DFT results

We ran r2SCAN on 2H beta-CuSCN (remark: without LO-TO splitting) and found that its highest zone-center phonon is 2204 cm-1. Experiment gives CuSCN (3-layer polytype, R3m) a highest zone-centre phonon of 2173 cm⁻¹ (powder, Raman).
We ran r2SCAN on BaNd2PtO5 (P4/mbm) (T = 600 K) and found that its lattice thermal conductivity within one 100 nm grain (a) is 1.5 W/(m K), its lattice thermal conductivity within one 100 nm grain (b) is 1.5 W/(m K) and its lattice thermal conductivity within one 100 nm grain (c) is 1.8 W/(m K).
We ran r2SCAN on Mg2Ge3O8 (C2/m) and found that its specific heat at 300 K is 0.584 J/(g K).
We ran r2SCAN on Cu3Cr8SnS16 (R3m) (T = 600 K) (remark: metallic, and in good metals electrons carry most of the heat; the lattice part leaves out scattering by electrons, so may be too high) and found that its lattice thermal conductivity (a) is 5.4 W/(m K), its lattice thermal conductivity (b) is 5.4 W/(m K) and its lattice thermal conductivity (c) is 5.7 W/(m K).
When valence-band holes in Rb2BaMo2O8 (R-3m) is calculated with HSE06+SOC (remark: The holes are so heavy that they may hop rather than move in bands, which the calculation assumes), the highest power factor over relaxation time (300 K) is 9.6 ×10¹⁰ W/(m K² s), the highest power factor over relaxation time (600 K) is 12 ×10¹⁰ W/(m K² s) and the highest power factor over relaxation time (900 K) is 12 ×10¹⁰ W/(m K² s).
When C4H12AgNS5 (Cc) is calculated with r2SCAN (remark: signs depend on the cell's orientation), the second-harmonic coefficient (d33) is 9.94 pm/V, the second-harmonic coefficient (d13) is -8.05 pm/V, the second-harmonic coefficient (d11) is -3.88 pm/V, the second-harmonic coefficient (d31) is 3.79 pm/V, the second-harmonic coefficient (d12) is -2.21 pm/V and the second-harmonic coefficient (d32) is -1.66 pm/V.
We ran r2SCAN on ZrTiS6 (Pm) and found that its powder d is 16.1 pm/V, its largest d with pump and harmonic polarised alike is 20.2 pm/V and its Miller ratio is 0.043 pm/V.
When Rh2As (Fm-3m) is calculated with r2SCAN, the highest phonon frequency is 268 cm-1, the mean phonon frequency is 183 cm-1, the Debye temperature of the mean phonon frequency is 351 K, the widest phonon gap is 18 cm-1, the zero point energy is 34.0 meV/atom and the isochoric specific heat at 298 K is 0.248 J/(g K).
We ran r2SCAN on ScSi4B18C (C2/m) (T = 600 K) and found that its median free path (heat carriers) is 30 nm, its median speed (heat carriers) is 5.1 km/s and its median lifetime (heat carriers) is 6.5 ps.
When La2NTeF (I-4m2) (at 300 K) is calculated with r2SCAN, the frequency below which heat is carried (50%) is 57 cm-1 and the frequency below which heat is carried (90%) is 305 cm-1.
We ran r2SCAN on La2Rh3Sn5 (Ibam) and found that its rms displacement at 298 K (Sn, a) is 0.087 Å, its rms displacement at 298 K (Sn, b) is 0.088 Å and its rms displacement at 298 K (Sn, c) is 0.087 Å.
When Sr2MnAsO6 (I4/m) (T = 300 K) is calculated with r²SCAN+U, the median free path (heat carriers) is 18 nm, the median speed (heat carriers) is 3.3 km/s and the median lifetime (heat carriers) is 5.3 ps.
We ran r2SCAN on YCuS2 (P2_12_12_1) and found that its formation energy is -1.55 eV/atom.
We ran r2SCAN on Hf (P6/mmm) (T = 300 K) and found that its median speed (heat carriers along the worst direction) is 1.4 km/s and its median lifetime (heat carriers along the worst direction) is 13 ps.
When spiroffite-type Co2Te3O8 is calculated with r²SCAN+U, the energy above hull is 0.0 meV/atom, the density is 5.46 g/cm³ and the formation energy with spin-orbit coupling is -1.244 eV/atom. Experimentally, it has a formation enthalpy of -1514 kJ/mol, or -1.207 eV/atom (powder, 298.15 K, acid-solution calorimetry in 5 N HCl).
We ran r²SCAN+SOC on Sr4SbNTe (Cmcm) (remark: The undoped crystal's own electrons and holes change the coefficient by 10 μV/K or more up to 10¹⁹ per cm³ at 900 K, and the second set's often at heavier doping and lower temperature too. Those values hang on the gap, and on giving electrons and holes the same relaxation time. r2SCAN usually makes a gap too narrow. HSE06 gives these bands a gap of 1.09 eV) and found that its undoped Seebeck coefficient (600 K) is -178 μV/K and its undoped Seebeck coefficient (900 K) is -131 μV/K.
When Cu2MnSiS4 (I-42m) (T = 600 K) is calculated with r2SCAN, the frequency below which heat is carried in 100 nm grains (50%) is 48 cm-1 and the frequency below which heat is carried in 100 nm grains (90%) is 98 cm-1.
When Al4CO4 (Cmc21) is calculated with r2SCAN, the largest longitudinal e is 0.44 C/m², the largest longitudinal d is 2.2 pC/N, the largest shear d is 3.7 pC/N, the size of hydrostatic d is 1.0 pC/N, the largest longitudinal g is 40.9 mV m/N and the largest thickness coupling k2 is 1.4 %.
When Rb2MoO2S2 (C2/c) is calculated with r²SCAN+rVV10, the vibrational free energy (50 K) is 44 meV/atom, the vibrational free energy (100 K) is 39 meV/atom, the vibrational free energy (200 K) is 18 meV/atom, the vibrational free energy (298 K) is -13 meV/atom, the vibrational free energy (600 K) is -146 meV/atom and the vibrational free energy (1000 K) is -380 meV/atom.
When Zr6N (P-31m) is calculated with r2SCAN, the rms displacement along one axis at 298 K (Zr) is 0.074 Å and the rms displacement along one axis at 298 K (N) is 0.074 Å.
When PtOF2 (Pca2_1) is calculated with r²SCAN and r²SCAN+rVV10, the largest Pockels coefficient is 3.26 pm/V, the largest n3r is 54.3 pm/V and the largest n3r over the permittivity along the field is 6.68 pm/V.
When Bi2CoRuO8 (Cmmm) is calculated with r²SCAN+U (remark: may be too low, without LO-TO splitting), the highest phonon frequency is 681 cm-1.
When Sr2Cu2ZnO2S2 (I4/mmm) is calculated with r²SCAN+SOC, the undoped Seebeck coefficient with scattering by density of states (900 K) is -690 μV/K.
When the B 1s photoelectron line of CaYO(BO3) (Pnma) (reference: ZrB2, in space group 191) is calculated with r2SCAN, the binding energy from the valence band top is 189.06 eV, the binding energy shift is 1.16 eV, the initial state part of the shift is -1.74 eV and the screening part of the shift is 2.90 eV.